DFT results

[HSE12s] tetragonal LaAuGa6 (P4/mmm), under 5 GPa pressure: volume = 18.9 Å³ per atom
[DFT-PBEsol] tetragonal Ta8Si3C (P422): volume = 15.1 Å³ per atom
[MS1] Sn3Si5 (P-43m): volume = 25.4 Å³ per atom
[DFT-PBEsol] wurtzite-kesterite Ag2ZnSnS4: volume = 22.3 Å³ per atom
[DFT-PBEsol] orthorhombic Ga2BN2P (Imm2), ε_[001] = +1%, uniaxial: volume = 11.6 Å³ per atom
[DFT (LDA)] cubic TaCoCuAl (F-43m): volume = 12.7 Å³ per atom
[DFT-r2SCAN] orthorhombic Ca2ZnNi2 (Immm): volume = 18.9 Å³ per atom
[DFT-r2SCAN] tetragonal BeCu2SiS4 (I-42m): volume = 16.6 Å³ per atom
[DFT-PBEsol] rhombohedral KRb3BeP2 (R3m): volume = 34.0 Å³ per atom
[MACE-MPA-0 (machine-learned potential)] K2TeS3 (Cc): volume = 32.7 Å³ per atom [experiment: K2TeS3 (P21/c): volume 31.75 Å³/atom (293 K, diffraction)]
[DFT-PBEsol] orthorhombic Y3GaSe2 (Immm), -2% isotropic strain within the (001) plane: volume = 23.0 Å³ per atom
[r2SCAN+rVV10] Al2GaBAs4 (Pmm2): volume = 20.3 Å³ per atom
[DFT-r2SCAN] tetragonal Pb4SSe2Te (P4mm): volume = 30.6 Å³ per atom
[DFT-HSE06] tetragonal Pb2TiNbO6 (P4/mmm), -1% isotropic strain within the (001) plane: volume = 12.5 Å³ per atom
[PET-OMAD-S (machine-learned potential)] tetragonal LiAlS2 (I-42d): volume = 19.5 Å³ per atom
[DFT-PBEsol] rhombohedral PbB2HfSe6 (R-3): volume = 24.6 Å³ per atom
[DFT-HSE06] AlNb2B6 (P6/mmm): volume = 8.8 Å³ per atom
[DFT-PBEsol] tetragonal AgCd2InS4 (I-42m), -3% isotropic strain within the (001) plane: volume = 23.8 Å³ per atom
[DFT-PBEsol] monoclinic In6N3S2O (C2/m): volume = 15.8 Å³ per atom
[CHGNet 0.3.0+D3(BJ) (machine-learned potential)] orthorhombic Ba5P4 (Cmce), +1.5% isotropic strain within the (001) plane: volume = 32.2 Å³ per atom [experiment: unstrained Ba5P4 (Pnma): volume 32.10 Å³/atom (diffraction)]
[DFT-r2SCAN] trigonal RbNaTeBr6 (P312): volume = 39.0 Å³ per atom
[DFT-r2SCAN] orthorhombic BaMg2O3 (Immm), under 2 GPa pressure: volume = 13.0 Å³ per atom
[DFT (LDA)] rhombohedral La2Ge2Te (R-3m): volume = 26.4 Å³ per atom
[DFT-PBEsol] rhombohedral LiAlSnPbO6 (R3): volume = 11.1 Å³ per atom
[HSE12s] orthorhombic Cu2HgSnSe2Te2 (Fmm2): volume = 27.7 Å³ per atom
[DFT (LDA)] tetragonal MgScCuPt (P4mm): volume = 15.7 Å³ per atom
[MACE-MPA-0 (machine-learned potential)] orthorhombic Ta2TiAl9 (Fmmm): volume = 15.4 Å³ per atom
[DFT-r2SCAN] cubic In2MnCuF6 (Fm-3m) (remark: doubtful): volume = 14.2 Å³ per atom
[DFT-r2SCAN] BaCa3Se4 (P4/mmm): volume = 29.2 Å³ per atom
[DFT-HSE06] cubic CaMnCr4Se8 (F-43m), ε_[111] = +0.5%, uniaxial: volume = 23.1 Å³ per atom
[DFT-PBEsol] trigonal In3Ga3As4Sb2 (P3m1): volume = 27.4 Å³ per atom
[DFT-r2SCAN] tetragonal Ta2Nb (P4/nmm): volume = 18.0 Å³ per atom